- tetragonal ZnAuMn$_2$ [P4/mmm], +2.25% uniaxial strain along [110]: WC (remark: not the ground state) net magnetization 1.91 Bohr magnetons per atom
- trigonal YLaO$_3$ [P3m1], +4.5% biaxial strain in the (10-10) plane, other dimensions held: DFT (r2SCAN) energy difference ΔE with respect to the unstrained lattice 45.18 meV/atom, average in-plane stress (tensile positive) 9.950 GPa
- Pb2ZrTiO6 [R3m]: WC calculated minimum direct band gap 2.734 eV
- hexagonal NbTa$_2$N$_3$ [P$\bar{6}$2c]: PET-OMat-S (machine-learned potential) bulk modulus K 303 GPa
- Ta3Mo [P4/mmm], -1.5% biaxial strain in the (001) plane: EAM (force field) energy difference ΔE with respect to the unstrained lattice 5.884 meV/atom, average in-plane stress (tensile positive) -3.602 GPa
- trigonal K$_2$BaS$_2$ [P$\bar{3}$m1]: DFT-PBE calculated minimum direct band gap 2.941 eV
- Mg2AsCl [R3m]: PBE+D3(BJ) (remark: doubtful: the gap is so narrow that the bands may be crossed or inverted) calculated minimum direct band gap 0.062 eV
- monoclinic AlGaInP$_3$ [Cm], +1.5% biaxial strain in the (100) plane: DFT-PBE longest Ga–neighbour distance in the first coordination sphere 2.437 Å, strain perpendicular to the (100) plane -0.822 %
- Mg2AsI [R3m]: PET-MAD-S 1.6 (machine-learned potential) average volume per atom 31.9 Å3/atom
- YSc2Ga3N6 [C2], +0.5% biaxial strain in the (010) plane: DFT-PBEsol CBM effective mass 0.46 m₀
- tetragonal ordered W$_{0.5}$Mo$_{0.5}$O$_2$ [P$\bar{4}$2$_1$m]: DFT-PBE formation energy per atom -1.90 eV/atom
- Sc2As2SeS3Te2, sheet: hybrid DFT (HSE06) calculated band gap 1.65 eV
- trigonal ZnCoO$_2$ [P3m1], spins ferromagnetic: DFT-PBE largest local magnetic moment (spin contribution) 2.436 μ_B
- tetragonal PdLi$_2$H$_4$ [I4/mmm]: MACE-MPA-0+D3(BJ) (machine-learned potential) bulk modulus K 34 GPa
- CuPt-ordered InP$_{0.5}$As$_{0.5}$, +3% biaxial strain in the (0001) plane: DFT-PBE energy difference ΔE with respect to the unstrained lattice 16.09 meV/atom, average in-plane stress (tensile positive) 3.139 GPa
- tetragonal rutile SnO$_2$: PET-MAD-S 1.6 (machine-learned potential) (remark: without LO-TO splitting) ω$_{max}$(Γ) 758 cm⁻¹; vs experiment: highest zone-centre phonon = 779.5 cm⁻¹ (rutile, powder, 80 K, Raman spectroscopy)
- Br₄FeK [#123]: DFT-PBEsol average volume per atom 33.7 Å3/atom
- tetragonal NbFePb$_2$O$_6$ [P4/mmm], +0.8% biaxial strain in the (001) plane: DFT (r2SCAN) lattice parameter a 4.018 Å, c-axis length 8.025 Å, mass per unit volume 8.447 g/cm3, mean nearest-neighbor separation 2.127 Å, shortest Fe–neighbor distance in the first coordination shell 2.009 Å, longest Fe–neighbour distance in the first coordination sphere 2.049 Å; vs experiment: unstrained PbNb0.5Fe0.5O3 (alloy, rhombohedral perovskite, R3m): density = 8.47 g/cm³ (ceramic, 298 K, X-ray density, X-ray diffraction)
- rhombohedral AlBiSc$_2$O$_6$ [R3]: DFT-PBE CBM effective mass 1.02 m₀
- HfSn3Se8 [P-3m1], -3.6% biaxial strain in the (0001) plane, other dimensions held: PET-OMat-S+D3(BJ) (machine-learned potential) energy difference ΔE with respect to the unstrained lattice 30.83 meV/atom, average in-plane stress (tensile positive) -5.733 GPa
- Pb3ZrSn2O9 [P4mm]: rev-vdW-DF2 mass per unit volume 8.522 g/cm3, mean nearest-neighbor separation 2.155 Å, lattice parameter a 4.131 Å, c-axis length 12.49 Å, mean first-shell distance at the Sn site 2.007 Å
- α-Ta$_2$C: AM05 electronic density of states near the Fermi level (within about 0.2 eV) 0.230 states/eV per atom, mean magnitude of the group velocity on the Fermi surface 4.412 10⁵ m/s
- Ba2ScNbO6 [P4/mmm], +1% uniaxial strain along [110]: revTPSS calculated band gap 0.53 eV
- α-GeTe [R3m], +2.25% biaxial strain in the (0001) plane: r²SCAN+SOC calculated minimum direct band gap 0.759 eV
- Pb3SnTi2O9 [Pmm2]: DFT-PBEsol CBM effective mass 0.58 m₀
- Ba2HfPbO6 [P4/mmm]: HSEsol calculated minimum direct band gap 1.695 eV
- RuIr2NbO8 [Cmmm]: DFT-PBE average volume per atom 11.2 Å3/atom
- orthorhombic V$_2$TiHfO$_8$ [C222], -1% biaxial strain in the (010) plane: DFT-PBEsol lattice parameter a 5.296 Å, lattice constant b 9.853 Å, c-axis length 5.302 Å, mass per unit volume 5.477 g/cm3, mean nearest-neighbor separation 1.904 Å, shortest Hf–neighbor distance in the first coordination shell 2.005 Å
- orthorhombic NiAuB [Pmn2$_1$]: DFT-PBE average volume per atom 12.3 Å3/atom
- orthorhombic ordered Si$_{0.5}$Ge$_{0.5}$ [Pmma], +3% biaxial strain in the (010) plane: DFT (r2SCAN) energy difference ΔE with respect to the unstrained lattice 22.36 meV/atom, average in-plane stress (tensile positive) 5.328 GPa
- rock-salt SrTe, -2.4% biaxial strain in the (111) plane: DFT-PBEsol (remark: without LO-TO splitting) ω$_{max}$(Γ) 129 cm⁻¹
- NbPF [P-6m2]: PBE+D3(BJ) formation energy per atom -0.99 eV/atom